{"formula": "YCuAl", "sg": "P-62m", "xc": "LDA", "density of electronic states g(E) within roughly 0.2 eV on either side of the Fermi level [states/eV per atom]": 0.524}
{"formula": "GaBAs2", "sg": "P-4m2", "case": "at 6 gigapascals", "xc": "GGA-PBEsol", "remark": "doubtful: two programs disagree under PBEsol", "κph ∥ c at 300 K [W m-1 K-1]": 50.93}
{"formula": "hafnium oxide", "sg": "Pmn21", "case": "under +3.38% shear between [100] and [010]", "xc": "GGA-PBEsol", "remark": "without LO-TO splitting", "highest Γ-point phonon frequency [cm^-1]": 682, "experimental value": "unstrained HfO2 (P21/c): highest zone-centre phonon = 773 cm⁻¹ (Raman scattering)"}
{"formula": "full-Heusler GaCo2Fe", "case": "+1.5% axial strain in the [111] direction", "xc": "SCAN+rVV10", "V/N [Å^3/atom]": 11.2, "experimental value": "unstrained GaCo2Fe (Fm-3m): volume = 11.80 Å³/atom (diffraction)"}
{"formula": "Pd-Ni compound Pd5Ni", "sg": "P4/mmm", "xc": "HISS", "remark": "doubtful", "V/N [Å^3/atom]": 14.6}
{"formula": "VGeSb", "sg": "I4mm", "case": "at the lattice parameters of VGeAs", "xc": "GGA-PBEsol", "remark": "without LO-TO splitting", "highest Γ-point phonon frequency [cm^-1]": 301}
{"formula": "Ge3PO4F3", "sg": "P1", "xc": "r²SCAN", "enthalpy of formation [eV atom⁻¹]": -2.00}
{"formula": "Nb2PtS4Se2", "sg": "P3m1", "xc": "HSEsol", "computed VBM–CBM gap [eV]": 0.00}
{"formula": "hafnium tin oxide (HfSnO4)", "sg": "P-421m", "xc": "HSE", "remark": "doubtful: it includes the strain energy of another functional's geometry", "enthalpy of formation [eV atom⁻¹]": -2.61}
{"formula": "aluminum nitride", "sg": "P42/mnm", "xc": "B3PW91", "computed VBM–CBM gap [eV]": 5.61, "experimental value": "AlN (P63mc): band gap = 6.28 eV"}
{"formula": "calcium silver selenide (CaAg2Se2)", "sg": "P-3m1", "xc": "GGA-PBEsol", "remark": "without LO-TO splitting", "highest Γ-point phonon frequency [cm^-1]": 189}
{"formula": "gallium monoxide", "sg": "F-43m", "xc": "GGA-PBEsol", "enthalpy of formation [eV atom⁻¹]": -1.07}
{"formula": "copper germanium telluride", "sg": "Imm2", "case": "-1.5% axial strain in the [001] direction", "xc": "r²SCAN", "V/N [Å^3/atom]": 26.7}
{"formula": "Ba3In2As2P2", "sg": "C2", "xc": "r²SCAN", "V/N [Å^3/atom]": 31.6}
{"formula": "InCuSr2O3Se", "sg": "P4/nmm", "xc": "HISS+SOC", "electron band mass [m₀]": 0.27}
{"formula": "manganese mercury sulfide (Mn5Hg3S8)", "sg": "P3m1", "xc": "GGA-PBEsol", "remark": "not the ground state", "enthalpy of formation [eV atom⁻¹]": -0.30}
{"formula": "strontium iron lead oxide (Sr3Fe2PbO9)", "sg": "P-3m1", "xc": "GGA-PBEsol", "remark": "doubtful: it relaxed to a cell whose proportions differ from the given one's by over 8%", "lowest zone-centre optic mode frequency (negative when imaginary) [cm^-1]": -66.68}
{"formula": "TiW2", "sg": "Fd-3m", "xc": "AM05", "enthalpy of formation [eV atom⁻¹]": 0.05}
{"formula": "manganese hexafluorotitanate", "sg": "P-1", "xc": "GGA-PBEsol", "computed VBM–CBM gap [eV]": 1.15}
{"formula": "InOF", "sg": "P21/c", "xc": "GGA-PBEsol", "remark": "doubtful", "ε∞ (isotropic average)": 3.986, "direction-averaged n(0)": 1.996}
{"formula": "NaCsGe2F6", "sg": "Pm", "xc": "r2SCAN+D3(BJ)-ATM+SOC", "enthalpy of formation [eV atom⁻¹]": -2.57}
{"formula": "Lu-Cu-Au compound LuCu4Au", "sg": "F-43m", "xc": "mBEEF", "density of electronic states g(E) within roughly 0.2 eV on either side of the Fermi level [states/eV per atom]": 0.538}
{"formula": "TaV2CN2", "sg": "Cm", "xc": "PET-OMat-S (machine-learned potential)", "lowest zone-centre optic mode frequency (negative when imaginary) [cm^-1]": 210.4}
{"formula": "Y-Zr-Rh compound YZr2Rh3", "sg": "P4/mmm", "xc": "PET-OMat-S (machine-learned potential)", "remark": "without LO-TO splitting", "highest Γ-point phonon frequency [cm^-1]": 192}